Computed values

With DFT-PBE, we obtain for La2Sb (space group No. 139) a formation energy of -0.91 eV per atom. In the lab, it shows a formation enthalpy of -293.8 kJ/mol (300 K, direct-reaction isoperibol calorimetry).

Calculations on an isolated sheet of InSb2Se4Br (space group No. 12) (1 monolayer) with DFT (LDA) yield an electron affinity of 4.65 eV.

With DFT (LDA), we obtain for the (001) surface of rock-salt InP (space group Fm-3m) (11.1 Å film) (remark: doubtful: it includes the strain energy of another functional's geometry) a surface energy of 0.54 J/m². In the lab, InP (F-43m) shows a surface energy of 0.86 J/m² (single crystal, (110) face, indentation bend fracture).

Calculations on ordered LiAl0.75Ga0.25O2 (space group No. 1) with r2SCAN+rVV10 (remark: doubtful: it includes the strain energy of another functional's geometry) yield a formation energy of -2.85 eV per atom.